Calculated properties

GW (G₀W₀@HSE06) predicts that wolframite-type GaTaO$_{4}$ (P2/c, No. 13) (-2.4% biaxial strain in the (001) plane) has a calculated band gap of 5.78 eV. In experiments on unstrained GaTaO4 (P2/c), the band gap is 4.61 eV (powder, diffuse reflectance).